Simulation summary

* Zn₂PCl (I4̄2d): HSE06 hybrid DFT computed E_g (direct) 2.99 eV, theoretical density 3.63 g/cm3, ΔE vs. competing phases 24 meV/atom
* AlSiSe (R3̄m): HSE06 hybrid DFT computed E_g (direct) 2.35 eV, bandgap calculated with spin–orbit coupling (SOC) 1.75 eV
* patronite VS₄ (C2/c): HSE06 hybrid DFT computed E_g (direct) 2.63 eV [observed: band gap 1.0 eV (approximate)]
* downeyite (SeO₂): HSE06 hybrid DFT computed E_g (direct) 5.43 eV
* SiI₂ (P6₃/m): HSE06 hybrid DFT computed E_g (direct) 1.87 eV
* In₂B₃N₃Se₃ (P2): HSE06 hybrid DFT computed E_g (direct) 2.19 eV, bandgap calculated with spin–orbit coupling (SOC) 2.19 eV, theoretical density 3.07 g/cm3, ΔE vs. competing phases 19 meV/atom
* Fe₂W₂MoO₁₂ (Pbcn): r²SCANh computed E_g (direct) 3.57 eV, theoretical density 4.53 g/cm3, ΔE vs. competing phases 18 meV/atom
* zircon-type LuVO₄: r²SCAN+rVV10 computed E_g (direct) 3.32 eV [observed: band gap 3.8 eV (single crystal)]
* Li₄Sr₄Sb₃As (Pm): HSE06 hybrid DFT computed E_g (direct) 1.31 eV, bandgap calculated with spin–orbit coupling (SOC) 1.15 eV
* GaAl₃O₆ (Pna2₁): HSE06 hybrid DFT computed E_g (direct) 5.90 eV, bandgap calculated with spin–orbit coupling (SOC) 5.90 eV [observed: GaAl3O6 (alloy, R-3c): band gap 7.88 eV (film, XPS energy-loss onset)]
* Cs₃SeS₄ (P1̄): r²SCAN+rVV10 computed E_g (direct) 1.58 eV
* Cs₂SrF₄ (I4/mmm): revTPSS computed E_g (direct) 6.12 eV
* Na₆SbP (I4₁/amd): HSE06 hybrid DFT computed E_g (direct) 1.23 eV, bandgap calculated with spin–orbit coupling (SOC) 1.13 eV
* SrLa₂GeTe₂ (P3̄m1): HSE06 hybrid DFT computed E_g (direct) 0.45 eV, bandgap calculated with spin–orbit coupling (SOC) 0.14 eV
* Cs₆WO₄TeF₂ (F4̄3m): HSE06 hybrid DFT computed E_g (direct) 2.74 eV
* LiAgCd₂Ga₂S₆ (Pc): HSE06 hybrid DFT computed E_g (direct) 2.72 eV, bandgap calculated with spin–orbit coupling (SOC) 2.71 eV, theoretical density 4.13 g/cm3, ΔE vs. competing phases 14 meV/atom